Simulation summary

In experiments on unstrained PbS (Fm-3m), the band gap is 0.42 eV (300 K). We ran GW (G0W0@PBE) on PbS (lead sulfide) (space group Fm-3m, no. 225) (lattice parameters set to PbSe values) and found that its computed E_g is 1.0 eV.
When antifluorite lithium telluride (uniaxial strain ∥ [111]: -1.2%) is calculated with PBEsol, the directional harmonic mean hole mass ⟨1/m_h*⟩⁻¹ is 0.447 mₑ, the ΔE vs. the undeformed cell is 0.504 meV atom⁻¹ and the uniaxial stress σ (positive in tension) is -0.602 GPa.
As measured, SiO2 (amorphous) has an electron mass of 0.5 m_e (film, tunnelling effective mass, thermally grown thin oxide, Fowler-Nordheim tunnelling). When stishovite (silica) (space group P4_2/mnm, no. 136) (pressurized to 8 GPa) is calculated with LDA, the conduction-band effective mass is 0.49 mₑ.
Measurements on PtSb2 (Pa-3) find a C11 of 260 GPa (pyrite, single crystal, 298 K, ultrasonic pulse-echo), a C12 of 68 GPa (pyrite, single crystal, 298 K, ultrasonic pulse-echo) and a C44 of 59 GPa (pyrite, single crystal, 298 K, ultrasonic pulse-echo). When pyrite-type platinum diantimonide (space group Pa-3, no. 205) is calculated with PBEsol, the DOS within ~0.4 eV of E_F is 0.176 states/eV per atom, the modulus of rigidity (Hill average) is 61.69 GPa, the Young's modulus E in the Hill approximation is 158.3 GPa, the stiffness matrix element C11 is 235.6 GPa, the stiffness matrix element C12 is 64.32 GPa and the stiffness matrix element C44 is 49.42 GPa.
Experiment gives NaCl (Fm-3m) a highest zone-centre phonon of 164 cm⁻¹ (film, far-infrared transmission). We ran PET-OMAD-S (machine-learned potential) on rock salt sodium chloride (space group Fm-3m, no. 225) (pressurized to 6 GPa) (remark: without LO-TO splitting) and found that its maximum zone-center phonon frequency (no LO-TO splitting) is 238 cm⁻¹.
In experiments on unstrained Ti (P63/mmc), the volume is 17.64 Å³/atom (diffraction). We ran GFN1-xTB (tight binding) on hcp titanium ((0001)-plane biaxial strain: -2.4%) and found that its average volume per atom is 18 Å³ per atom.
When B2 MgLa (space group Pm-3m, no. 221) is calculated with r²SCAN, the electron-phonon interaction constant lambda is 0.629 and the electronic MFP λ_e (T = 300 K) is 2.924 nm.
We ran LDA on TiSiC2 (space group P-4m2, no. 115) (remark: doubtful: the gap is so narrow that the bands may be inverted) and found that its conduction-band effective mass is 0.45 mₑ.
We ran PBEsol on KLaO2 (space group R-3m, no. 166) and found that its modulus of rigidity (Hill average) is 38.14 GPa, its Young's modulus E in the Hill approximation is 97.16 GPa, its stiffness matrix element C11 is 166.8 GPa, its stiffness matrix element C12 is 59.36 GPa and its stiffness matrix element C13 is 32.63 GPa.
We ran LDA on L12 Ni3Ge (space group Pm-3m, no. 221) (remark: doubtful) and found that its DOS within ~0.2 eV of E_F is 0.465 states/eV per atom.
We ran GFN1-xTB (tight binding) on NiSi2 (space group Fm-3m) (at 8 GPa) and found that its frequency of the lowest Γ-point optical mode (negative values denote imaginary frequencies) is 214.1 cm⁻¹.
When unstrained SiC (4H polytype, P63mc) is measured, the band gap is 3.26 eV. When SiC (space group P3m1) (+1.5% biaxial strain in the (0001) plane, other dimensions held) is calculated with GFN1-xTB (tight binding), the computed E_g is 1.3 eV.